Calculated properties

Q: What does r²SCAN give for trigonal BCu2LaS4 (P3_121)?
A: The energy of formation is -1.1 eV per atom.

Q: What does r²SCAN give for tetragonal CuNb2Ti (P4/nmm)?
A: The energy of formation is 0.0 eV per atom.

Task: estimate the r²SCAN result for monoclinic AlS3Si (C2/m).
Answer: energy of formation -0.9 eV per atom

Task: estimate the HSE result for orthorhombic GeMn3O8 (Pmmm).
Answer: energy of formation -1.6 eV per atom

Q: What does HSE give for trigonal Au3GdO6 (P-3)?
A: The energy of formation is -0.9 eV per atom.

When RuSb2 (Pnnm) is measured, the formation enthalpy is -0.174 eV per atom (give or take 0.016, by direct synthesis calorimetry).
Q: What does r2SCAN+rVV10 give for marcasite-type RuSb2?
A: The energy of formation is -0.3 eV per atom.

Task: estimate the HSE result for tetragonal AlGeInSb4Zn (I-4).
Answer: energy of formation -0.1 eV per atom

Q: What does r2SCAN+rVV10 give for tetragonal Cu2Sn2Th (P4/nmm)?
A: The energy of formation is -0.4 eV per atom.

Q: What does HSE give for orthorhombic Cu5HfLiTe8W (Imm2)?
A: The energy of formation is -0.4 eV per atom.

Q: What does r2SCAN+U give for orthorhombic NiO4Sr3 (Pmmm)?
A: The energy of formation is -2.6 eV per atom.

Q: What does r²SCAN give for orthorhombic H4LiNi2 (Cmcm)?
A: The energy of formation is -0.2 eV per atom.

Task: estimate the r2SCAN+rVV10 result for monoclinic CuHfTe3Tl (P2_1/m).
Answer: energy of formation -0.6 eV per atom

Task: estimate the r²SCAN result for tetragonal Be4CN2O2Sc2 (I4/mmm).
Answer: energy of formation -1.8 eV per atom

Task: estimate the r2SCAN+rVV10 result for cubic AsIn4Sb3 (P-43m).
Answer: energy of formation -0.2 eV per atom

Task: estimate the r²SCAN result for tetragonal Be2Ge2OsRu (P4mm).
Answer: energy of formation -0.3 eV per atom

Experimentally, BaBr2 (Pnma) has a formation enthalpy of -180.38 kcal/mol, or -2.6073 eV/atom (298 K).
Q: What does r²SCAN give for fluorite-type BaBr2?
A: The energy of formation is -2.5 eV per atom.

Q: What does r2SCAN+rVV10 give for rhombohedral CaGe2Li2Te4 (R-3m)?
A: The energy of formation is -0.8 eV per atom.

Task: estimate the r2SCAN+rVV10 result for trigonal Hf2O6Te (P-31m).
Answer: energy of formation -2.8 eV per atom

Task: estimate the LAK result for K4MgP14 (P2/c).
Answer: energy of formation -0.5 eV per atom

Task: estimate the HSE result for triclinic Ba7K2O16 (P-1).
Answer: energy of formation -1.7 eV per atom

Q: What does GGA-PBEsol give for cubic OSc3Zn (Pm-3m)?
A: The energy of formation is -1.5 eV per atom.

Task: estimate the r²SCAN result for rhombohedral GeScTeZr (R3m).
Answer: energy of formation -1.0 eV per atom

Q: What does HSE give for orthorhombic Au3Cu3Se8Ta2 (C222)?
A: The energy of formation is -0.5 eV per atom.

Task: estimate the r²SCAN result for monoclinic HfNNbO3 (P2_1).
Answer: energy of formation -2.8 eV per atom

Q: What does r²SCAN give for orthorhombic N3PSi (Pna2_1)?
A: The energy of formation is -0.8 eV per atom.

Task: estimate the r²SCAN result for rhombohedral Cs6Ge6Tl6Zn (R-3).
Answer: energy of formation -0.2 eV per atom

Task: estimate the r2SCANh result for trigonal O9Ta2Zn4 (P-3c1).
Answer: energy of formation -2.3 eV per atom

Task: estimate the r²SCAN result for monoclinic AgCd2InSb4 (Pc).
Answer: energy of formation -0.1 eV per atom

Q: What does r²SCAN give for orthorhombic LaO6Ta2 (Pnma)?
A: The energy of formation is -3.3 eV per atom.

Task: estimate the r²SCAN result for monoclinic CH2O2F2 (C2/c).
Answer: energy of formation -1.4 eV per atom

Q: What does GGA-PBEsol give for trigonal Bi4Te (P-3m1)?
A: The energy of formation is 0.0 eV per atom.

Q: What does r²SCAN give for monoclinic AgAuSe3Si (Cc)?
A: The energy of formation is -0.3 eV per atom.